Calculated properties

Compound & Space group & Case & Theory & Remark & Result & lab value \\
\hline
BaOsTeO$_6$ & #149 & neutral interstitial Ne, 27-atom supercell & HSE & doubtful & calculated widest gap in the density of states around E$_F$ 1.278 eV & - \\
stannite CZGS & I$\bar{4}$2m & Bi$_{Cu}$, on 1 of 10 sublattice sites & HSE & - & calculated widest gap in the density of states around E$_F$ 1.206 eV; calculated E$_{LUMO}$ − E$_{HOMO}$ 0.000 eV & undoped Cu2ZnGeS4 (stannite, I-42m): band gap = 2.25 eV (300 K, direct) \\
α-MoO3 & Pnma & Zr substituting for Mo, 12.5% Zr & HSE & doubtful & calculated widest gap in the density of states around E$_F$ 1.474 eV & undoped MoO3 (orthorhombic alpha-MoO3, Pnma): band gap = 3.2 eV \\
WSSe & #6 & - & HSEsol & - & calculated widest gap in the density of states around E$_F$ 1.363 eV; calculated E$_{LUMO}$ − E$_{HOMO}$ 1.363 eV & WSSe (P3m1): optical gap = 1.89 eV (film, 1 layer, 4 K, reflectance contrast and photoluminescence) \\
CdPdPt$_2$O$_6$ & #65 & substitutional Bi impurity at the Cd site, site fraction 1/4 & GGA-PBEsol & - & calculated widest gap in the density of states around E$_F$ 0.348 eV; calculated E$_{LUMO}$ − E$_{HOMO}$ 0.000 eV & - \\
Ga$_2$Al$_3$As$_4$Sb & #44 & neutral As-on-Al antisite (site 1 of 3), 30-atom supercell & HSE & - & calculated widest gap in the density of states around E$_F$ 0.511 eV; calculated E$_{LUMO}$ − E$_{HOMO}$ 0.511 eV & - \\
CdHg2ZnTe4 & P-4m2 & - & HSE & - & calculated widest gap in the density of states around E$_F$ 0.765 eV; calculated E$_{LUMO}$ − E$_{HOMO}$ 0.765 eV & - \\
Cd$_3$HgZn$_4$S$_8$ & #6 & neutral Cd monovacancy (site 1 of 3), 32-atom supercell & MS0 & - & calculated widest gap in the density of states around E$_F$ 1.606 eV; calculated E$_{LUMO}$ − E$_{HOMO}$ 0.000 eV & - \\
ordered Ge$_{0.6}$Si$_{0.4}$ & #15 & substitutional Ga impurity at the Ge site (site 1 of 3), site fraction 1/18 & HSE & - & calculated widest gap in the density of states around E$_F$ 0.856 eV; calculated E$_{LUMO}$ − E$_{HOMO}$ 0.000 eV & Ge0.6Si0.4 (alloy, amorphous): optical gap = 1.53 eV (film, hydrogenated (about 10 at.% H), E04 gap (absorption 10^4 cm-1), photothermal deflection spectroscopy) \\
BeTe & F-43m & Sn substituting for Te, 1 in 27 & GGA-PBEsol & - & calculated widest gap in the density of states around E$_F$ 0.986 eV; calculated E$_{LUMO}$ − E$_{HOMO}$ 0.000 eV & undoped BeTe (F-43m): band gap = 2.8 eV \\
Rb2LiAsO4 & P21 & - & HLE16 & - & calculated widest gap in the density of states around E$_F$ 5.271 eV; calculated E$_{LUMO}$ − E$_{HOMO}$ 5.271 eV & - \\
ilmenite-type NiTiO$_3$ & - & substitutional Sc impurity at the Ni site, Sc doping level: 12.5% & r2SCANh & not the ground state; doubtful: the run may have ended in a false, metastable or unconverged electronic or spin state & calculated widest gap in the density of states around E$_F$ 3.175 eV; calculated E$_{LUMO}$ − E$_{HOMO}$ 0.000 eV & - \\